{"formula": "wurtzite aluminum nitride", "xc": "SevenNet-l3i5+D3(BJ) (machine-learned potential)", "mean atomic volume [Å^3/atom]": 10, "expt.": "volume = 10.43 Å³/atom (diffraction)"}
{"formula": "PdNi", "sg": "P-6m2, No. 187", "case": "(11-20) slab, 9.3 Å slab", "xc": "PBEsol", "electron work function [eV]": 4.7}
{"formula": "BaSrTiNbO6", "sg": "Pmmm, No. 47", "xc": "PBEsol", "density of states within about 0.4 eV of the Fermi energy [states/eV per atom]": 0.205, "mixing enthalpy with respect to P4/mmm Sr2TiNbO6 and P4/mmm Ba2TiNbO6 [meV/atom]": 2.466}
{"formula": "cubic potassium borohydride", "sg": "F-43m, No. 216", "case": "(110) slab, 9.4 Å slab", "xc": "MACE-MPA-0 (machine-learned potential)", "surface energy per unit area [J/m^2]": 0.3}